{"compound": "Mg2HgZn3O6", "space_group": "C2", "method": "RPBE", "remark": "doubtful: it includes the strain energy of another functional's geometry", "mixing enthalpy with respect to P-4m2 MgZnO2 and P-4m2 HgZnO2 [meV/atom]": 7.368}
{"compound": "2H-tantalum disulphide", "space_group": "No. 194", "method": "WC", "mean density of states in a window of roughly ±0.2 eV centred on EF [states/eV per atom]": 0.738}
{"compound": "cubic BaF2", "space_group": "Fm-3m", "method": "WC", "average volume per atom [Å^3/atom]": 19.5, "experiment": "volume 19.86 Å³/atom (diffraction)"}
{"compound": "CuAgI2", "space_group": "No. 115", "method": "PBEsol", "G_Hill [GPa]": 10.24, "E_Hill [GPa]": 28.36, "maximum zone-centre vibrational frequency of the computational cell [cm⁻¹]": 144.0}